Be4TeO7 (F-43m): calculated and measured properties

### Density
| source | value | notes |
|---|---|---|
| HSE06 | 4.23 g/cm³ | calculated |
| PBEsol | 4.163 g/cm³ | calculated |
| r2SCAN | 4.2 g/cm³ | calculated |
| PBE | 4.075 g/cm³ | calculated |
| experiment | 4.2 g/cm³ | cubic, powder, measured density |

### Lattice constant a
| source | value | notes |
|---|---|---|
| PBEsol | 7.605 Å | calculated |
| PBE | 7.659 Å | calculated |
| r2SCAN | 7.582 Å | calculated |
| experiment | 7.577 Å | diffraction |

### Volume
| source | value | notes |
|---|---|---|
| PET-OMat-S (machine-learned potential) | 9.368 Å³/atom | calculated |
| r2SCAN | 9.08 Å³/atom | calculated |
| PBE+D3(BJ) | 9.232 Å³/atom | calculated |
| PET-OMAD-S (machine-learned potential) | 9.385 Å³/atom | calculated |
| PET-OMat-S+D3(BJ) (machine-learned potential) | 9.197 Å³/atom | calculated |
| PBE | 9.36 Å³/atom | calculated |
| PBEsol | 9.162 Å³/atom | calculated |
| HSE06 | 9.02 Å³/atom | calculated |
| MACE-MPA-0 (machine-learned potential) | 9.368 Å³/atom | calculated |
| LDA | 8.912 Å³/atom | calculated |
| experiment | 9.06 Å³/atom | diffraction |